BaNi₄O₈ (No. 166); r2SCAN+U; mean atomic volume: 13.7 A^3/atom
3C-SiC; r2SCAN meta-GGA; mean atomic volume: 10.3 A^3/atom; vs experiment: volume = 10.35 Å³/atom (diffraction)
RbAgSn (I4/mmm); r2SCAN meta-GGA; mean atomic volume: 33.3 A^3/atom
Sc₃ZnC (No. 221); r2SCAN meta-GGA; mean atomic volume: 18.1 A^3/atom
GdCo₂B₂ (No. 139); r2SCAN meta-GGA; mean atomic volume: 12.0 A^3/atom
Ag₂GeSeS₂ (No. 36); r2SCAN meta-GGA; mean atomic volume: 23.5 A^3/atom
ordered Bi₂Te₁.₅S₁.₅ (No. 160); HSE06+D3; mean atomic volume: 28.3 A^3/atom
SrTb₂O₄ (No. 62); r2SCAN meta-GGA; mean atomic volume: 14.8 A^3/atom; vs experiment: volume = 14.91 Å³/atom (diffraction)
In₄SbS₈ (No. 8); r2SCAN meta-GGA; mean atomic volume: 27.8 A^3/atom
Na₃Bi₂(BO₃)₃ (No. 14); r2SCANh; mean atomic volume: 12.7 A^3/atom
Fe₅Ni₇ (No. 123); r2SCAN meta-GGA; mean atomic volume: 11.1 A^3/atom
Rh₂ZnH₂ (No. 139); r2SCAN meta-GGA; mean atomic volume: 9.1 A^3/atom
Th2Fe17 (R-3m); r2SCAN meta-GGA; mean atomic volume: 14.1 A^3/atom; vs experiment: volume = 13.95 Å³/atom (diffraction)
Ta₃GaC (No. 221); r2SCAN meta-GGA; mean atomic volume: 15.5 A^3/atom
Zn2SiTe4 (I-42m); r2SCAN meta-GGA; mean atomic volume: 30.6 A^3/atom
MgCd2O3 (Cmc21); HSE06 hybrid DFT; mean atomic volume: 14.6 A^3/atom